Computed values

We ran GGA-PBEsol on GeS2 (P42/mnm) and found that its volume per atom is 19.5 Å3/atom. When GeS2 (I-42d) is measured, the volume is 22.88 Å³/atom (diffraction).
We ran r²SCAN on Cr2Ga (I4/mmm) and found that its volume per atom is 12.2 Å3/atom.
We ran EAM (force field) on Co3Pt2Cu3 (P4mm) (-2% biaxial strain in the (001) plane) and found that its volume per atom is 11.7 Å3/atom.
We ran PBE+D3(BJ) on Bi2Sb2Se3Te3 (R3m) (+1% uniaxial strain along [11-20]) and found that its volume per atom is 29.9 Å3/atom.
When Sc2PbSnO6 (R-3) is calculated with GGA-PBEsol, the volume per atom is 14.0 Å3/atom.
We ran PET-MAD-S 1.6+D3(BJ) (machine-learned potential) on YAuS3 (C2/c) and found that its volume per atom is 22.6 Å3/atom.
We ran PET-OMat-S (machine-learned potential) on cubic Laves phase ScIr2 and found that its volume per atom is 16.9 Å3/atom. Experimentally, ScIr2 (Fd-3m) has a volume of 16.53 Å³/atom (diffraction).
We ran MACE-MPA-0 (machine-learned potential) on HfVNb2N4 (Pmm2) and found that its volume per atom is 10.5 Å3/atom.
We ran GGA-PBEsol on AgCu (P3m1) (-1.5% biaxial strain in the (11-20) plane) and found that its volume per atom is 14.1 Å3/atom.
We ran GGA-PBEsol on LaBiAl2O6 (P42/mcm) and found that its volume per atom is 10.7 Å3/atom.
When Cr2V2O7 (Ima2) is calculated with PBE+U, the volume per atom is 11.1 Å3/atom.
When NaDyS2 (R-3m) is calculated with GGA-PBE, the volume per atom is 23.0 Å3/atom.